{"formula": "chalcopyrite copper indium telluride", "case": "biaxially strained by -1.5% in the (110) plane", "xc": "GGA-PBEsol", "volume [Å³ per atom]": 29, "experiment": "unstrained CuInTe2 (I-42d): volume 29.33 Å³/atom (diffraction)"}
{"formula": "KGdPo2", "sg": "P63/mmc", "xc": "r²SCAN", "volume [Å³ per atom]": 39}
{"formula": "Cd2AgAlTe4", "sg": "I-42m", "xc": "DFT-LDA", "volume [Å³ per atom]": 31}
{"formula": "Li4IClBr2", "sg": "I-4", "xc": "vdW-DF-cx", "shear modulus (Hill average) [GPa]": 5.00, "Young's modulus (Hill average) [GPa]": 13.74, "highest zone-centre vibration of the computed cell [cm⁻¹]": 385.6, "energy of mixing from Li2ClBr and Li2IBr in the I-42d structure [meV/atom]": 6.435, "Poisson's ratio (Hill average)": 0.374, "longitudinal speed of sound in a polycrystal [km/s]": 3.015}
{"formula": "Sn2PtS4Se2", "sg": "C2/m", "case": "+1% biaxial strain in the (100) plane", "xc": "PET-OMat-S+D3(BJ) (machine-learned potential)", "energy relative to the unstrained cell [meV/atom]": 0.852, "mean in-plane stress, positive in tension [GPa]": 0.603}
{"formula": "In2Al5As7", "sg": "I-4m2", "xc": "GGA-PBEsol", "remark": "doubtful", "mean electronic relative permittivity": 10.73, "mean lattice thermal conductivity at 300 K [W/(m K)]": 16.74, "lattice thermal conductivity across the c axis at 300 K [W/(m K)]": 20.84, "mean lattice thermal conductivity at 300 K with a single isotope of each element [W/(m K)]": 16.76, "long-wavelength refractive index (mean over directions)": 3.276}
{"formula": "In7PSb6", "sg": "I-4m2", "xc": "SevenNet-0 (machine-learned potential)", "bulk modulus [GPa]": 39}
{"formula": "RhCu2Al4", "sg": "Cmmm", "xc": "r²SCAN", "formation energy [eV per atom]": -0.5}
{"formula": "ordered Sn0.8Ge0.2Te", "sg": "R-3m", "xc": "GGA-PBEsol", "remark": "without LO-TO splitting", "highest zone-center phonon [cm⁻¹]": 146}
{"formula": "In2Ga4N4SbAs", "sg": "C2", "xc": "r²SCAN", "volume [Å³ per atom]": 19}
{"formula": "M-LiTa3O8", "xc": "r²SCAN", "volume [Å³ per atom]": 11, "experiment": "volume 11.41 Å³/atom (diffraction)"}
{"formula": "Rh3Pt3Au2Zn4", "sg": "I4/mmm", "case": "-2.4% uniaxial strain along [001], other dimensions held", "xc": "r²SCAN", "lowest optical phonon at the zone centre (negative if imaginary) [cm⁻¹]": 73.81}
{"formula": "TiVRhGa", "sg": "F-43m", "xc": "r²SCAN", "lattice constant a [Å]": 6.132, "density [g/cm³]": 7.819, "mean distance to the nearest neighbour [Å]": 2.655, "mean distance from V to its 8 nearest neighbours [Å]": 2.655}
{"formula": "L12 TaRh3", "case": "-3.6% [110] uniaxial strain", "xc": "DFT-LDA", "density of states within about 0.2 eV of the Fermi level [states/eV per atom]": 0.518, "mean Fermi velocity [10⁵ m/s]": 5.451, "energy relative to the unstrained cell [meV/atom]": 30.28, "uniaxial stress, positive in tension [GPa]": -20.19}
{"formula": "silver gallium oxide (AgGaO2)", "sg": "I-42d", "case": "-2.4% [110] uniaxial strain", "xc": "HSE", "calculated band gap [eV]": 1.6, "experiment": "unstrained AgGaO2 (α, delafossite, R-3m): band gap 2.38 eV"}
{"formula": "AlBAs2", "sg": "R3m", "case": "at 10 GPa", "xc": "GGA-PBEsol", "lowest optical phonon at the zone centre (negative if imaginary) [cm⁻¹]": 33.18}
{"formula": "Hg2Cd4SeTe5", "sg": "P3m1", "xc": "MACE-MPA-0 (machine-learned potential)", "formation energy [eV per atom]": -0.4}
{"formula": "ordered Al0.25In0.75S", "sg": "Pm-3m", "xc": "PET-OMat-S (machine-learned potential)", "volume [Å³ per atom]": 22}
{"formula": "Hg3CdS2Se2", "sg": "Cmm2", "xc": "PET-OMAD-S (machine-learned potential)", "formation energy [eV per atom]": -0.3}
{"formula": "Pd2CuSn4", "sg": "R-3m", "xc": "HSE", "bulk modulus [GPa]": 89}
{"formula": "Ti6C5", "sg": "C2/m", "xc": "optB86b-vdW", "remark": "doubtful: it includes the strain energy of another functional's geometry", "formation energy [eV per atom]": -1.0}
{"formula": "FeGe3Se2Te2", "sg": "Cm", "xc": "GGA-PBEsol", "remark": "not the ground state; without LO-TO splitting", "highest zone-center phonon [cm⁻¹]": 169}
{"formula": "wurtzite CdSe", "sg": "P63mc", "xc": "GGA-PBEsol", "volume [Å³ per atom]": 28, "experiment": "volume 28.05 Å³/atom (diffraction)"}
{"formula": "WAl2", "sg": "Cmcm", "xc": "LAK", "density of states within about 0.2 eV of the Fermi level [states/eV per atom]": 0.234}